DFT results

compound; symmetry; system; method; remark; result; measured
Hf1 O6 Pb2 Ti1; P4/mmm, no. 123; -; HSE06 hybrid DFT; -; computed band gap 2.9 eV; -
Cu1 In4 Pd1; I422, no. 97; -; GGA-PBEsol; -; volume 19 Å³ per atom; -
Mn2 S1 Se1; P4mm, no. 99; -; DFT-LDA; -; computed band gap 0.5 eV; -
Al3 Mo2; I4/mmm, no. 139; -; PET-MAD-S 1.6 (machine-learned potential); -; lowest optical phonon at the zone centre (negative if imaginary) 144.4 cm⁻¹; -
Mo1 O9 Re1 Te1; Amm2, no. 38; -; GGA-PBE; -; "density 4.842 g/cm³; mean distance to the nearest neighbour 1.829 Å; lattice constant a 3.788 Å; lattice constant b 5.558 Å; lattice constant c 18.04 Å; mean distance from the Re site to its 4 nearest neighbours 1.824 Å"; -
Nb1 W1; P3m1, no. 156; -; r2SCAN meta-GGA; -; formation energy 0.4 eV per atom; -
Ga1 Mn1 Nb1 O5; C2/c, no. 15; -; PBE+U; -; net magnetic moment 0.0 μB per atom; -
Mg1 O4 Zn3; P-43m, no. 215; -; HSE06 hybrid DFT; -; computed band gap 2.9 eV; Mg1 O4 Zn3 (alloy, P63mc): band gap = 3.83 eV (film, optical absorption)
As1 B4 N3; Imm2, no. 44; -; PBE+D3(BJ); -; "density 3.065 g/cm³; mean distance to the nearest neighbour 1.530 Å; lattice constant a 2.708 Å; lattice constant b 13.24 Å; lattice constant c 4.840 Å; mean distance from the As site to its 3 nearest neighbours 1.778 Å"; -
Al1 In3 Sb4; P-43m, no. 215; -; WC; -; formation energy -0.1 eV per atom; -
MgPb2TeO6; Fm-3m; -0.75% biaxial strain in the (001) plane; r2SCAN meta-GGA; -; volume 13 Å³ per atom; unstrained MgPb2TeO6 (Fm-3m): volume = 12.79 Å³/atom (diffraction)
Ge2 Hf1 Pd1 Si2; C2, no. 5; at 5 GPa; GGA-PBEsol; -; volume 15 Å³ per atom; -
Zn3S2Te; I-4m2; -3% biaxial strain in the (001) plane; Stillinger-Weber (force field); without LO-TO splitting; highest zone-center phonon frequency 455 cm⁻¹; -
RbNaH2O2; Pm; -1% uniaxial strain along [001]; GGA-PBE; -; volume 17 Å³ per atom; -
VMoSeTe3; P3m1; on the lattice of WMoSeTe3; rev-vdW-DF2; doubtful; "density of states within about 0.2 eV of the Fermi level 0.288 states/eV per atom; spin polarisation near the Fermi level -11.55 %"; -
Eu1 Na1 Tl2; P4/mmm, no. 123; -; SevenNet-l3i5 (machine-learned potential); -; bulk modulus 23 GPa; -
Ir1 O6 V3; R3m, no. 160; -1.5% biaxial strain in the (0001) plane; PET-OMAD-S (machine-learned potential); -; "energy relative to the unstrained cell 5.289 meV/atom; mean in-plane stress, positive in tension -2.731 GPa"; -
Ni3In5Sn3Sb; Amm2; -; PET-OMat-S (machine-learned potential); -; formation energy -0.1 eV per atom; -
Zr3Ge3N8; C2; +1% biaxial strain in the (100) plane; GGA-PBEsol; -; mean electron effective mass 0.60 electron masses; -
Ga4 Ta3 Zr3; Amm2, no. 38; -; GGA-PBE; -; longest distance from Ga to its first shell of neighbours 2.884 Å; -
N1 W1; P6_3/mmc, no. 194; -; LAK; -; "density of states within about 0.2 eV of the Fermi level 0.373 states/eV per atom; mean Fermi velocity 8.480 10⁵ m/s"; -
Sc2PbZrO6; Pmn21; +4.5% uniaxial strain along [100], other dimensions held; GGA-PBE; doubtful; mean electron effective mass 2.45 electron masses; -
RhCo; P-6m2; +1% biaxial strain in the (0001) plane; MS2; -; "density of states within about 0.2 eV of the Fermi level 0.915 states/eV per atom; mean Fermi velocity 3.997 10⁵ m/s; spin polarisation near the Fermi level -41.70 %; largest spin moment on one atom 2.117 μB"; -
C1 N3 Nb4; R-3m, no. 166; +4.5% shear strain between [0001] and [1-100]; PET-OMAD-S (machine-learned potential); -; "energy relative to the unstrained cell 12.19 meV/atom; shear stress 7.833 GPa"; -
Al1 Ga1 In2 N4; Fmm2, no. 42; -; PET-OMat-S+D3(BJ) (machine-learned potential); -; volume 13 Å³ per atom; -
C2 Cu1 Ga1 Sc1; P-4m2, no. 115; -; GGA-PBEsol; -; density of states within about 0.2 eV of the Fermi level 0.815 states/eV per atom; -
Nb2 O5; I4/mmm, no. 139; at 7.5 GPa; PET-OMat-S (machine-learned potential); -; volume 19 Å³ per atom; Nb2 O5 (C2/c) at ambient pressure: volume = 11.91 Å³/atom (diffraction)
Ag2 Se4 Si1 Zn1; P-3m1, no. 164; -; PBEsol+D3(BJ); -; density of states within about 0.2 eV of the Fermi level 0.414 states/eV per atom; -
Bi1 Ca1 Sc1 Se2 Te2; P2/m, no. 10; -; GGA-PBE; doubtful: it includes the strain energy of another functional's geometry; formation energy -1.1 eV per atom; -
Ge2 Ni1 Ru1; P2_1/m, no. 11; -; DFT-LDA; -; density of states within about 0.2 eV of the Fermi level 0.411 states/eV per atom; -
Al1 O3 Y1; I4/mcm, no. 140; -; GW (G0W0 from PBE); -; computed smallest direct gap 5.533 eV; -
O2 Pb1 Sn1; -; sheet, +2% uniaxial strain in its plane, at right angles to a shortest lattice vector, other dimensions held; optB88-vdW; -; hole mass (harmonic mean over directions) 3.972 m_e; -